Computed values

Calculations on spinel magnesium gallate with r²SCAN+D4 yield a calculated minimum direct band gap of 3.734 eV. Experiment gives KCl (Fm-3m) a band gap of 8.7 eV (single crystal, direct). With PBE+D3(BJ), we obtain for rock-salt potassium chloride in Fm-3m, cubic a calculated minimum direct band gap of 5.062 eV. Experiment gives MgZn2O3 (alloy, P63mc) a band gap of 3.99 eV (film, optical transmission). Calculations on tetragonal MgZn2O3 in I-4m2, tetragonal (biaxially strained by +1% in the (100) plane) with HSE06@PBE yield a calculated minimum direct band gap of 3.165 eV. With PBE, we obtain for GaAl3B2N6 in P3m1 a calculated minimum direct band gap of 3.344 eV.